{"compound": "ordered Ge₀.₂Si₀.₈C", "space_group": "R3m", "method": "PET-OMAD-S+D3(BJ) (machine-learned potential)", "lowest q = 0 optical phonon frequency ν_opt (minus sign if imaginary) [cm⁻¹]": 128.9}
{"compound": "MoN₆Nb₅", "space_group": "Amm2", "system": "under uniaxial strain of +2% in the [010] direction", "method": "PBE", "volume per atom [Å3/atom]": 11}
{"compound": "ordered Ge₀.₂₅Si₀.₇₅", "space_group": "P6̄m2", "system": "biaxially strained by -0.75% in the (112̄0) plane", "method": "PET-OMAD-S (machine-learned potential)", "lowest q = 0 optical phonon frequency ν_opt (minus sign if imaginary) [cm⁻¹]": 56.89}
{"compound": "zinc-blende AlP", "space_group": "F-43m", "system": "on the lattice of GaP", "method": "PBE", "mh* (harmonic average over directions) [m₀]": 0.348}
{"compound": "CdHgSSe", "space_group": "R3m", "method": "PBEsol", "lowest q = 0 optical phonon frequency ν_opt (minus sign if imaginary) [cm⁻¹]": 29.32}
{"compound": "tetragonal potassium antimony hexafluoride", "space_group": "P4₂/mcm", "system": "pressure: 10 GPa", "method": "PBEsol", "mh* (harmonic average over directions) [m₀]": 4.149}
{"compound": "Sn3SiO8", "space_group": "Cmmm", "method": "PBEsol", "energy relative to the Immm ordering [meV per atom]": -13.28}
{"compound": "As₂K₂S₆Sn", "space_group": "P3̄", "system": "under uniaxial strain of +1.5% in the [112̄0] direction", "method": "rev-vdW-DF2", "volume per atom [Å3/atom]": 26, "measured": "unstrained As2K2S6Sn (P-3): volume 25.59 Å³/atom (293 K, diffraction)"}
{"compound": "ordered Sn₀.₂₅Si₀.₇₅O₂", "space_group": "P2/m", "method": "vdW-DF", "electron effective mass [m₀]": 0.47}
{"compound": "ordered AlAs₀.₂₅P₀.₇₅", "space_group": "P4̄3m", "method": "HSE06@PBE", "calculated electronic band gap [eV]": 2.0}
{"compound": "O₆SnSrTi₂", "space_group": "Fm3̄m", "method": "HSE06", "calculated electronic band gap [eV]": 2.5}
{"compound": "copper aluminum dioxide (CuAlO₂)", "space_group": "P4/mmm", "system": "pressure: 12 GPa", "method": "PBE", "mass per unit volume [g/cm3]": 5.129, "mean nearest-neighbour (NN) spacing [Å]": 1.934, "⟨d⟩ from the Al site to its 8 NNs [Å]": 2.378, "measured": "CuAlO2 (rhombohedral, R-3m) at ambient pressure: density 5.104 g/cm³ (X-ray)"}